Within BLYP, γ'-Bi₂MoO₆ (remark: it relaxed far from the starting structure; of the electrons alone, at long wavelengths) is found to have a refractive index of 2.21 and an optical birefringence of 0.0144.

alpha′-NaV₂O₅ (at the r2SCAN+U geometry) was studied in PBEsol+U (remark: on the structure from r²SCAN+U, of the electrons alone, at long wavelengths), where its refractive index equals 2.90 and its optical birefringence equals 2.18.

orthoferrite TbFeO₃ (structure from r2SCAN with the rVV10 vdW correction) was studied in hybrid DFT (HSE06) (remark: on the structure from r²SCAN+rVV10, of the electrons alone, at long wavelengths), where its refractive index equals 2.24 and its optical birefringence equals 0.0473.

Within RPBE, rock-salt rubidium fluoride [Fm-3m, No. 225] (remark: of the electrons alone, at long wavelengths) is found to have a refractive index of 1.40 and an optical birefringence of 0.000. Measurements on it find a refractive index of 1.398 (at 589.3 nm, immersion method).

Within revPBE, β-germanium(II) telluride (remark: of the electrons alone, at long wavelengths) is found to have a refractive index of 8.43 and an optical birefringence of 0.000. As measured, GeTe (R3m) has a refractive index of 6 (polycrystal, 298 K, zero-frequency limit, electronic part only).

TbMnO3 [Pnma] was studied in PBE+U (remark: of the electrons alone, at long wavelengths), where its refractive index equals 2.51 and its optical birefringence equals 0.106.

orthorhombic BaTm₂ZnO₅ [Pnma, No. 62] (structure from r2SCAN with the rVV10 vdW correction) was studied in DFT (r2SCAN) (remark: of the electrons alone, at long wavelengths), where its refractive index equals 2.05 and its optical birefringence equals 0.0175.

Within DFT (PBE), cubic potassium trifluorocobaltate(II) (remark: of the electrons alone, at long wavelengths) is found to have a refractive index of 1.74 and an optical birefringence of 0.000. In the lab, it shows a refractive index of 1.468 (powder, at 589 nm, grain immersion).

wurtzite zinc(II) sulfide was studied in HSE06+D3 (remark: of the electrons alone, at long wavelengths), where its refractive index equals 2.26 and its optical birefringence equals 0.0215. As measured, ZnS (phase not stated) has a refractive index of 2.36 (optical region). As measured, ZnS (wurtzite, P63mc) has a size of the birefringence of 0.02.

zinc-blende gallium monoarsenide was studied in DFT (PBEsol) (remark: of the electrons alone, at long wavelengths), where its refractive index equals 3.78 and its optical birefringence equals 0.000. In experiments on it, the refractive index is 3.37 (near infrared).

YAG (Y3Al5O12) [Ia-3d] was studied in DFT (PBEsol) (remark: of the electrons alone, at long wavelengths), where its refractive index equals 1.92 and its optical birefringence equals 0.000. As measured, it has a refractive index of 1.82 (garnet, at 800 nm, 300 K).

tetragonal calcium wolframate was studied in hybrid DFT (HSE06) (remark: of the electrons alone, at long wavelengths), where its refractive index equals 1.84 and its optical birefringence equals 0.00937. As measured, it has a refractive index of 1.92 (scheelite, at 589 nm, mean index) and a size of the birefringence of 0.016 (scheelite, single crystal, at 589 nm).